First-principles data

Q: What does r2SCAN+SOC give for magnesium telluride in P4_2/mnm (ε_[100] = -1%, uniaxial)?
A: The strain energy is -0.106 meV per atom and the axial stress under uniaxial loading (tensile positive) is 0.051 GPa.

Task: estimate the MACE-MPA-0 (machine-learned potential) result for BaGe4O9 in P321 (+0.8% biaxial strain in the (11-20) plane).
Answer: cell volume per atom 13.9 Å3/atom
Measurements on unstrained BaGe4O9 (P3) find a volume of 13.17 Å³/atom (diffraction).

Q: What does PBEsol give for silver ferrite in P6_3/mmc (90° spin-spiral state)?
A: The nearest-neighbor distance averaged over all atoms is 1.967 Å.

Task: estimate the optB88-vdW result for Pb3Ba in R-3m (biaxial ε∥ = -1.6%, (0001) plane).
Answer: cell volume per atom 36.0 Å3/atom

Task: estimate the HSE03 result for Cu2AgTi in Pmm2 (cell parameters taken from CoAgCu2) (remark: doubtful).
Answer: electronic density of states near the Fermi level (within about 0.2 eV) 0.372 states/eV per atom

Q: What does vdW-DF2 give for orthorhombic nickel germanide (strained +0.75% in shear between [010] and [100])?
A: The electronic density of states near the Fermi level (within about 0.2 eV) is 0.324 states/eV per atom.

Task: estimate the HISS result for ZrAl2O5 in Cmcm.
Answer: me* 1.20 m0

Q: What does optPBE-vdW give for Bi2Sc2Rb2S in I4/mmm?
A: The formation energy from the elements is -1.04 eV atom⁻¹.

Task: estimate the r2SCAN+D3(BJ)-ATM result for C2H6IP in Pbca.
Answer: cell volume per atom 13.7 Å3/atom

Q: What does MACE-MPA-0 (machine-learned potential) give for CrV2NbN4 in C2/m?
A: The polycrystalline shear modulus in the Voigt-Reuss-Hill approximation is 77.55 GPa, the Hill Young's modulus EH is 200.4 GPa, the Poisson's ratio (Voigt–Reuss–Hill average) is 0.292, the longitudinal wave velocity of the polycrystalline aggregate is 6.228 km s⁻¹, the shear sound speed (polycrystalline) is 3.374 km s⁻¹ and the Debye temperature derived from elastic moduli is 534.5 K.

Q: What does r2SCAN give for CuLi3Br6 in R3 (remark: doubtful: the gap is so narrow that the bands may be inverted)?
A: The me* is 1.20 m0.

Task: estimate the PBEsol result for MgSr2Te3 in P-3m1 (P-3m1 atomic arrangement with 33% mixed pairs).
Answer: computed VBM–CBM gap 1.53 eV

Task: estimate the LDA result for C5Br8F4N2O in C2/c.
Answer: me* 2.25 m0

Q: What does mTASK give for Al3Nb4 in I4/mmm (+3% biaxial strain in (001), no Poisson relaxation)?
A: The electronic density of states near the Fermi level (within about 0.2 eV) is 0.753 states/eV per atom.

Q: What does PET-OMAD-S (machine-learned potential) give for K2CdSnI6 in R3?
A: The bulk modulus B0 is 19 GPa.

Task: estimate the rev-vdW-DF2 result for SnMgO2 in I4mm.
Answer: cell volume per atom 17.2 Å3/atom